According to PBE, a (0001)-oriented surface of AlGaO3 (space group #148) (d_slab = 8.9 Å) has a γ_surf of 0.92 J m⁻². According to HSE06@PBE, a (001)-oriented surface of SnGeO4 (space group #14) (d_slab = 9.8 Å) has an ionization potential of 8.82 eV. At the PBE level, a (11-20)-oriented surface of Zn2STe (space group #156) (d_slab = 6.1 Å) shows a calculated direct band gap of 2.302 eV. According to LDA, a (10-10)-oriented surface of Ru (d_slab = 7.0 Å) has a work function φ of 5.19 eV. Experimentally, the (10-10) surface of Ru (P63/mmc) has a work function of 4.6 eV (single crystal, (10-10) face, recommended from several methods). According to PBE, substitutional carbon on the nitrogen site (1-fold site) in a sheet of MoBiN3 (6.67% C-doped) (remark: doubtful) has an electronic density of states near the Fermi level (within about 0.4 eV) of 0.373 states/eV per atom. At the PBEsol level, Tl3AsSe2S (space group Cm) shows an average electron effective mass of 0.29 m_e. At the LDA level, In3AgNa2S6 (space group #12) (remark: doubtful: it includes the strain energy of another functional's geometry) shows a mixing enthalpy with respect to R-3m NaInS2 and R-3m AgInS2 of -1.129 meV per atom. According to PBEsol, HgCd4ZnS6 (space group #6) has a formation energy from the elements of -0.57 eV/atom. According to PBE, Si4Ge2CSn (space group #8) has a volume of 20.0 Å3/atom. At the PET-OMat-S (machine-learned potential) level, a neutral vacant gold site in Au2Pd (space group #139) (27-atom supercell, Au-rich conditions) shows an E_form of 1.00 eV. According to LDA, a film, in (10-10) orientation, of Sn2CdAu (thickness ≈ 12 Å, indices referred to the ordered cell, Sb substituted for the outermost Sn) has a calculated VBM–CBM gap of 0.00 eV. At the PBEsol level, a (001)-oriented surface of ZnMgO2 (space group #141) (d_slab = 6.4 Å) shows a mean nearest-neighbour distance of 2.104 Å, a film thickness measured between the outermost atomic centers of 4.355 Å and a minimum distance between any two atoms of 2.076 Å. At the r2SCAN level, CdCa2Ge (space group #69) (remark: doubtful: it includes the strain energy of another functional's geometry) shows a formation energy from the elements of -0.51 eV/atom. According to PBEsol, a (001)-oriented surface of rutile VO2 (space group #136) (d_slab = 5.6 Å) has a total magnetic moment per atom of 0.33 μB/atom. According to PBE, Sr4SeS3 (space group #221) has a volume of 28.7 Å3/atom. According to SevenNet-l3i5 (machine-learned potential), MoRu (space group P-6m2) has a volume of 14.9 Å3/atom. According to PBEsol, a (100)-oriented surface of Si2C (space group #44) (d_slab = 6.5 Å) has an electron affinity of 4.82 eV. According to PBEsol, substitutional magnesium on the cadmium site (site 3 of 4) in Cd6SSe5 (space group #146) (1-in-12 replacement) (remark: doubtful: it includes the strain energy of another functional's geometry) has a substitution energy E_sub of -1.52 eV. At the MS2 level, neutral interstitial carbon in R8 Si (space group #148) (32-atom supercell, referenced to the pure elements) (remark: doubtful: it includes the strain energy of another functional's geometry) shows an E_form of 2.75 eV. At the PBEsol level, a (110)-oriented surface of Ni2PtFe (space group #47) (d_slab = 8.4 Å) shows an electronic density of states near the Fermi level (within about 0.2 eV) of 1.099 states/eV per atom, a spin polarisation in the vicinity of the Fermi level of -61.23 % and a largest single-site spin moment (m_max) of 2.982 μB. At the HSE06@PBE level, a sheet of Si4H shows an ionization potential of 5.10 eV. According to PBEsol, substitutional fluorine on the oxygen site in Ti2BaAs2O (space group #123) (1-in-4 replacement) has an a of 4.031 Å, a lattice constant c of 7.238 Å, a mean dopant–neighbour distance over the 4 closest atoms of 2.104 Å and a relative change in volume per atom of 1.241 %. According to LDA, a neutral Ta-on-Nb antisite in Ta2NbN3 (space group P-6) (36-atom cell) has an average displacement of first-nearest-neighbor atoms away from the defect site of -0.008 Å and a displacement d_max of the most displaced host atom of 0.008 Å. At the HSE06@PBE level, a (0001)-oriented surface of beta-Si3N4 (d_slab = 7.3 Å) shows a calculated VBM–CBM gap of 3.27 eV. Experiment gives bulk Si3N4 (amorphous) a band gap of 5.0 eV (298 K). According to HSE06@PBE, an atomically thin sheet of orthorhombic GeS (2 ML) has an ionization potential of 5.27 eV. Measurements on GeS (orthorhombic layered, Pnma) find an ionisation energy of 5.74 eV (XPS). At the rVV10 level, WTe2 (space group #160) shows an a of 3.602 Å, a lattice constant c of 21.44 Å, a volumetric mass density of 9.081 g/cm3, a mean nearest-neighbour distance of 2.768 Å and a mean interlayer distance of 7.146 Å. Measurements on WTe2 (orthorhombic, Pmn21) find a density of 9.43 g/cm³ (298 K). According to MACE-MPA-0 (machine-learned potential), B2 AlCo has a volume of 11.6 Å3/atom. According to rev-vdW-DF2, a (11-20)-oriented surface of AlGaNAs (space group #156) (d_slab = 3.6 Å) has an ionization potential of 5.44 eV. According to PBE, ScAlGa2S6 (space group R3) has a volume of 19.2 Å3/atom. According to LDA, a (110)-oriented surface of NiFe2Ru (space group #123) (d_slab = 8.4 Å) has a total magnetic moment per atom of 1.56 μB/atom. At the r2SCAN level, a (001)-oriented surface of scheelite ZrGeO4 (d_slab = 10.5 Å) shows an electron affinity of 3.45 eV. According to PBE+D3(BJ), an atomically thin sheet of bulk Janus 3R-MoSSe (2 ML) (remark: doubtful) has an ionization potential of 5.78 eV.